First-principles data

rhombohedral Gd4Rb3CsSe8 (R-3m)
functional: DFT (PBEsol)
density: 5.577 g/cm³
mean distance to the nearest neighbour: 3.022 Å
lattice constant a: 8.443 Å
lattice constant c: 23.87 Å
mean distance from Rb to its 6 nearest neighbours: 3.436 Å
mean distance from Cs to its 6 nearest neighbours: 3.451 Å

monoclinic ZrCaAs2O8 (C2/m)
functional: r2SCAN meta-GGA
density: 3.982 g/cm³
mean distance to the nearest neighbour: 1.770 Å
lattice constant a: 8.396 Å
lattice constant b: 5.628 Å
lattice constant c: 7.220 Å
β of the conventional cell: 90.28 °

cubic WCr4V3 (Im-3m)
functional: r2SCAN meta-GGA
density: 8.997 g/cm³
mean distance to the nearest neighbour: 2.537 Å
lattice constant a: 5.858 Å
mean distance from W to its 8 nearest neighbours: 2.537 Å
mean distance from Cr to its 8 nearest neighbours: 2.537 Å

orthorhombic TaSc4P4N (Immm)
functional: r2SCAN meta-GGA
density: 4.980 g/cm³
mean distance to the nearest neighbour: 2.477 Å
lattice constant a: 3.533 Å
lattice constant b: 5.125 Å
lattice constant c: 18.36 Å
mean distance from N to its 6 nearest neighbours: 2.414 Å

Pt2Ag7 (P-62m)
functional: r2SCAN meta-GGA
density: 12.45 g/cm³
mean distance to the nearest neighbour: 2.777 Å
lattice constant a: 7.893 Å
lattice constant c: 2.830 Å
mean distance from Pt to its 11 nearest neighbours: 2.840 Å

rhombohedral Al3RaBa2Si3H3 (R3)
functional: HSE06 hybrid DFT
density: 4.327 g/cm³
mean distance to the nearest neighbour: 2.144 Å
lattice constant a: 7.485 Å
lattice constant c: 15.87 Å
mean distance from Ra to its 3 nearest neighbours: 2.645 Å
mean distance from Ba to its 3 nearest neighbours: 2.570 Å

Zr2GeSiO8 (C2)
functional: DFT (PBEsol)
density: 2.342 g/cm³
mean distance to the nearest neighbour: 1.727 Å
lattice constant a: 8.346 Å
lattice constant b: 8.357 Å
lattice constant c: 8.359 Å
β of the conventional cell: 90.07 °

monoclinic Ga2GeO5 (C2/c)
functional: r2SCAN meta-GGA
density: 5.497 g/cm³
mean distance to the nearest neighbour: 1.817 Å
lattice constant a: 10.53 Å
lattice constant b: 9.929 Å
lattice constant c: 10.13 Å
β of the conventional cell: 91.93 °
experiment: Ga2GeO5 (Pnnm): density 4.98 g/cm³

hexagonal Sn2FeZr6 (P-62m)
functional: r2SCAN meta-GGA
density: 7.243 g/cm³
mean distance to the nearest neighbour: 2.823 Å
lattice constant a: 8.016 Å
lattice constant c: 3.463 Å
mean distance from Sn to its 11 nearest neighbours: 3.124 Å
experiment: a = 7.994, c = 3.465 Å (polycrystal, powder X-ray diffraction)

monoclinic Al2Ag3NiCu2 (Pm)
functional: r2SCAN meta-GGA
density: 8.231 g/cm³
mean distance to the nearest neighbour: 2.620 Å
mean distance from Cu to its 12 nearest neighbours: 2.716 Å
mean distance from Ni to its 12 nearest neighbours: 2.711 Å

Al4Si4Te3Se (Pm)
functional: r2SCAN+rVV10
density: 3.590 g/cm³
mean distance to the nearest neighbour: 2.472 Å
lattice constant a: 6.828 Å
lattice constant b: 3.948 Å
lattice constant c: 11.92 Å
β of the conventional cell: 101.0 °

triclinic Cu2Au2Cs4TeSe2S (P1)
functional: HSE06 hybrid DFT
density: 4.711 g/cm³
mean distance to the nearest neighbour: 2.761 Å
lattice constant a: 7.816 Å
lattice constant b: 7.822 Å
lattice constant c: 8.375 Å
mean distance from S to its 2 nearest neighbours: 2.251 Å

tetragonal InCdZnCuS4 (I-4)
functional: DFT (PBEsol)
density: 4.728 g/cm³
mean distance to the nearest neighbour: 2.347 Å
lattice constant a: 5.549 Å
lattice constant c: 11.05 Å
mean distance from Cd to its 4 nearest neighbours: 2.514 Å
mean distance from Zn to its 4 nearest neighbours: 2.328 Å

ZrTaNb4W2S16 (Amm2)
functional: r2SCAN+D3(BJ)
density: 5.418 g/cm³
mean distance to the nearest neighbour: 2.444 Å
lattice constant a: 12.23 Å
lattice constant b: 6.641 Å
lattice constant c: 11.51 Å
mean distance from Ta to its 6 nearest neighbours: 2.462 Å

orthorhombic Ag3ZnCd6Sr (Amm2)
functional: r2SCAN meta-GGA
density: 7.886 g/cm³
mean distance to the nearest neighbour: 2.825 Å
lattice constant a: 4.557 Å
lattice constant b: 7.938 Å
lattice constant c: 13.40 Å
mean distance from Zn to its 8 nearest neighbours: 2.839 Å

monoclinic Cu5Pt4Ni2W (Cm)
functional: r2SCAN meta-GGA
density: 14.82 g/cm³
mean distance to the nearest neighbour: 2.573 Å
lattice constant a: 11.43 Å
lattice constant b: 3.789 Å
lattice constant c: 7.243 Å
β of the conventional cell: 90.36 °

orthorhombic Al3Ti2ZrHf (Amm2)
functional: r2SCAN meta-GGA
density: 5.967 g/cm³
mean distance to the nearest neighbour: 2.679 Å
mean distance from Hf to its 15 nearest neighbours: 3.117 Å
mean distance from Zr to its 15 nearest neighbours: 3.118 Å

scheelite-type YAsO4 (I41/a)
functional: r2SCAN meta-GGA
density: 5.389 g/cm³
mean distance to the nearest neighbour: 1.811 Å
lattice constant a: 5.005 Å
lattice constant c: 11.21 Å
mean distance from As to its 4 nearest neighbours: 1.706 Å
experiment: a = 4.982, c = 11.207 Å (single crystal, single-crystal X-ray diffraction); YAsO4 (chernovite, I41/amd): density 4.866 g/cm³ (single crystal, calculated from X-ray cell)

rhombohedral AuPtNi3Sc (R3m)
functional: r2SCAN meta-GGA
density: 12.17 g/cm³
mean distance to the nearest neighbour: 2.554 Å
lattice constant a: 4.834 Å
lattice constant c: 12.40 Å
mean distance from Ni to its 6 nearest neighbours: 2.443 Å
mean distance from Pt to its 6 nearest neighbours: 2.494 Å

MgCdZnSeS2 (C2)
functional: DFT (PBEsol)
density: 4.125 g/cm³
mean distance to the nearest neighbour: 2.424 Å
lattice constant a: 5.688 Å
lattice constant b: 17.17 Å
lattice constant c: 5.690 Å
β of the conventional cell: 90.13 °

monoclinic Sc2Al2Na4Te5Se3 (Cm)
functional: HSE06 hybrid DFT
density: 4.432 g/cm³
mean distance to the nearest neighbour: 2.808 Å
lattice constant a: 14.12 Å
lattice constant b: 8.041 Å
lattice constant c: 8.656 Å
β of the conventional cell: 122.1 °

tetragonal Ag4Ac4O4SeS3 (I4mm)
functional: HSE06 hybrid DFT
density: 8.049 g/cm³
mean distance to the nearest neighbour: 2.573 Å
lattice constant a: 5.929 Å
lattice constant c: 18.53 Å
mean distance from Ag to its 6 nearest neighbours: 2.776 Å

monoclinic RuNb3Ta (Cm)
functional: r2SCAN meta-GGA
density: 10.97 g/cm³
mean distance to the nearest neighbour: 2.753 Å
mean distance from Nb to its 8 nearest neighbours: 2.811 Å
mean distance from Ta to its 8 nearest neighbours: 2.806 Å

monoclinic AlY4S6 (C2)
functional: r2SCAN meta-GGA
density: 3.918 g/cm³
mean distance to the nearest neighbour: 2.607 Å
lattice constant a: 6.720 Å
lattice constant b: 11.49 Å
lattice constant c: 6.659 Å
β of the conventional cell: 108.5 °